{"compound": "lithium arsenide (Li3As)", "space_group": "Immm, #71", "method": "PBEsol+D3(BJ)", "average volume per atom [Å³/atom]": 13, "experiment": "Li3As (P63/mmc): volume = 16.27 Å³/atom (diffraction)"}
{"compound": "Sc3Y4", "space_group": "I4/mmm, #139", "method": "PET-OMAD-S (machine-learned potential)", "average volume per atom [Å³/atom]": 28}
{"compound": "In2SeS", "space_group": "Pmn2_1, #31", "method": "DFT-r2SCAN", "average volume per atom [Å³/atom]": 26}
{"compound": "YAgS2", "space_group": "P2/m", "method": "DFT-r2SCAN", "average volume per atom [Å³/atom]": 23}
{"compound": "BiMgO3", "space_group": "R-3, #148", "method": "DFT-HSE06", "average volume per atom [Å³/atom]": 13}
{"compound": "TiNb2Ru6Al3", "space_group": "Immm", "method": "MACE-MPA-0 (machine-learned potential)", "average volume per atom [Å³/atom]": 15}
{"compound": "Ag6Pt5", "space_group": "C2/m, #12", "method": "EAM (force field)", "average volume per atom [Å³/atom]": 15}
{"compound": "Al5Co6Ta", "space_group": "Cmmm, #65", "method": "DFT-r2SCAN", "remark": "doubtful", "average volume per atom [Å³/atom]": 12}
{"compound": "Ni2Pd4Si7Ge", "space_group": "Cm, #8", "method": "DFT-PBEsol", "average volume per atom [Å³/atom]": 15}
{"compound": "Pt5Ni3Si4", "space_group": "I-42m, #121", "method": "DFT-PBEsol", "average volume per atom [Å³/atom]": 14}
{"compound": "neodymium oxysulfide (Nd2O2S)", "space_group": "P-3m1, #164", "method": "DFT-PBEsol", "average volume per atom [Å³/atom]": 18, "experiment": "volume = 18.31 Å³/atom (diffraction)"}
{"compound": "MgHg2SSe2", "space_group": "Cmc21", "method": "PET-OMat-S (machine-learned potential)", "average volume per atom [Å³/atom]": 28}
{"compound": "SrCa3Pt2Pd", "space_group": "R3m", "method": "vdW-DF-C09", "average volume per atom [Å³/atom]": 24}
{"compound": "Ta2PtPd4", "space_group": "C2/m", "method": "MACE-MPA-0 (machine-learned potential)", "average volume per atom [Å³/atom]": 16}
{"compound": "InAu6", "space_group": "R-3, #148", "method": "DFT-PBEsol", "average volume per atom [Å³/atom]": 18}
{"compound": "Cu2MgI4", "space_group": "I-42m, #121", "method": "DFT-r2SCAN", "average volume per atom [Å³/atom]": 33}
{"compound": "Ag6Co2Ti5Zr3", "space_group": "I4mm, #107", "method": "DFT-PBEsol", "remark": "doubtful: it relaxed to a cell whose proportions differ from the given one's by over 8%", "average volume per atom [Å³/atom]": 16}
{"compound": "Ga5InTeSe5", "space_group": "Cm, #8", "method": "r2SCAN+rVV10", "average volume per atom [Å³/atom]": 26}
{"compound": "Pt3NiCo4W4Ti4", "space_group": "Immm, #71", "method": "MACE-MPA-0 (machine-learned potential)", "average volume per atom [Å³/atom]": 14}
{"compound": "NiTa8", "space_group": "I4/mmm, #139", "method": "r2SCAN+rVV10", "average volume per atom [Å³/atom]": 17}
{"compound": "CaZnO2", "space_group": "Pnma", "method": "MACE-MPA-0 (machine-learned potential)", "average volume per atom [Å³/atom]": 12}
{"compound": "NbTaSc2Ge2", "space_group": "P-4m2, #115", "method": "MACE-MPA-0 (machine-learned potential)", "average volume per atom [Å³/atom]": 19}
{"compound": "Zn5AuPdMg", "space_group": "C2/m, #12", "method": "DFT-PBEsol", "average volume per atom [Å³/atom]": 15}
{"compound": "Os3O6BrCl5", "space_group": "Fmm2, #42", "method": "r2SCAN+D3(BJ)", "average volume per atom [Å³/atom]": 19}